First-principles data

| Crystal | Space group | System | lab value | Method | Remark | Cell volume per atom [Å³ per atom] |
|---|---|---|---|---|---|---|
| ordered HfS$_{0.5}$SeTe$_{0.5}$ | P3m1, no. 156 | - | - | optB88-vdW | - | 25.9 |
| magnesium cadmium selenide (Mg$_2$Cd$_5$Se$_7$) | R3m, no. 160 | - | - | HSE06 | - | 28.2 |
| cesium strontium fluoride (CsSrF$_3$) | R$\bar{3}$c, no. 167 | - | - | SevenNet-0 (machine-learned potential) | - | 22.4 |
| Cu$_2$HgSnSTe$_3$ | Cm, no. 8 | external pressure of 1.5 GPa | - | PET-OMat-S (machine-learned potential) | - | 27.7 |
| ordered Cd$_{0.75}$Hg$_{0.25}$S$_{0.5}$Se$_{0.5}$ | R3m, no. 160 | - | - | r²SCAN+D3(BJ)-ATM | - | 26.9 |
| hexagonal HfRuP | - | - | - | PBEsol | - | 14.6 |
| NiPSe$_3$ | C2/m, no. 12 | (001) biaxial strain, ε = +3.6% | - | rVV10 | not the ground state | 23.0 |
| gold iodide (AuI) | Cmme, no. 67 | - | AuI (P42/ncm): volume = 32.48 Å³/atom (diffraction) | optB86b-vdW | - | 32.1 |
| NbGa | Cmcm | - | - | PBEsol | - | 16.2 |
| InAlPSb | R3m | -1.2% biaxial strain in the (0001) plane | - | PBEsol | - | 26.6 |
| Sc3HfAl2C2 | P3m1 | - | - | PBEsol | - | 16.9 |
| La4Pd2Zn2BC | I4/mmm | - | - | HSE06 | - | 23.4 |
| RuAl3 | C2/c | - | - | HISS | - | 14.8 |
| BaPdZnIn | R3m | - | - | LDA | - | 24.9 |
| Hf$_2$N$_2$Se | P6$_3$/mmc, no. 194 | (0001) biaxial strain, ε = -0.75% | - | HSE06 | - | 14.8 |
| NaC2N2Br | C2/m | - | - | HSE06 | - | 19.4 |